| Crystal | Space group | System | Method | Remark | Result | experimental value |
|---|---|---|---|---|---|---|
| Fe$_2$Co$_3$Ge | P$\bar{3}$m1 | - | PBEsol | doubtful: two programs disagree under PBEsol | reflectance at 589 nm 55.45 %; refractive index at 589 nm 3.227; extinction coefficient at 589 nm 3.333; extinction coefficient at 193 nm 1.785 | - |
| La$_4$PTe$_3$ | R$\bar{3}$m | - | HSE06 | doubtful: it includes the strain energy of another functional's geometry | energy of formation -1.85 eV/atom | - |
| Sr$_2$NiI | P2$_1$/m | - | PET-OMat-S (machine-learned potential) | - | volume 33.8 Å³/atom | - |
| ZrRuSi | P$\bar{6}$2m | - | HSE06 | doubtful: it includes the strain energy of another functional's geometry | energy of formation -1.09 eV/atom | - |
| C$_4$H$_{12}$Br$_6$O$_4$Ta$_2$ | P$\bar{1}$ | -3% biaxial strain in the (001) plane | SevenNet-l3i5+D3(BJ) (machine-learned potential) | doubtful: it relaxed to a cell whose proportions differ from the given one's by over 8% | energy relative to the unstrained cell 2.774 meV/atom; mean in-plane stress, positive in tension -1.095 GPa | - |
| ferruccite (NaBF4) | Cmcm | -1.2% uniaxial strain along [001] | PBEsol | - | lattice constant a 6.829 Å; lattice constant b 6.194 Å; lattice constant c 6.752 Å; density 2.553 g/cm³; mean distance to the nearest neighbour 1.553 Å; shortest distance from Na to its first shell of neighbours 2.270 Å | NaBF4 (Cmcm): a = 6.837, b = 6.262, c = 6.792 Å (diffraction, on the paper's own axes); unstrained NaBF4 (orthorhombic, Cmcm): density 2.47 g/cm³ |
| GaPd6Te | P4/mmm | - | PBEsol | - | lowest optical phonon at the zone centre (negative if imaginary) 63.55 cm⁻¹ | - |
| Sc$_3$CoAg$_2$ | P4/mmm | +2.25% biaxial strain in the (001) plane, other dimensions held | MS0 | - | net moment 0.11 μB/atom | - |
| CoB | Pnma | +1.5% biaxial strain in the (100) plane | PET-MAD-S 1.6 (machine-learned potential) | - | energy relative to the unstrained cell 5.199 meV/atom; mean in-plane stress, positive in tension 7.446 GPa | - |
| V$_6$ON$_5$ | I4/mmm | - | HSE06 | doubtful: it includes the strain energy of another functional's geometry | energy of formation -0.84 eV/atom | - |
| MoSe$_2$ | P$\bar{6}$m2 | at 1 GPa | HSE06+D3 | - | volume 21.3 Å³/atom | - |
| Si2GeSn | Pmm2 | +1.5% biaxial strain in the (001) plane | LDA | without LO-TO splitting | top optical phonon 435 cm-1 | - |
| MnFe$_4$Pt$_3$ | Pm | -1% biaxial strain in the (001) plane | PBEsol | - | longest distance from Mn to its first shell of neighbours 2.765 Å; strain normal to the (001) plane 0.684 % | - |
| RbYbSe$_2$ | P6$_3$/mmc | - | HSE06 | - | mean electron mass 0.49 m_e | - |
| Ba4Hg2AsP3 | P1 | Cm order with 31% unlike pairs | HSE06 | - | lattice constant a 17.78 Å; lattice constant b 4.491 Å; lattice constant c 7.875 Å; density 5.908 g/cm³; mean distance to the nearest neighbour 2.881 Å | - |
| Mg$_4$Bi$_2$N | I4/mmm | - | TM | - | density of states within about 0.2 eV of the Fermi level 0.359 states/eV per atom | - |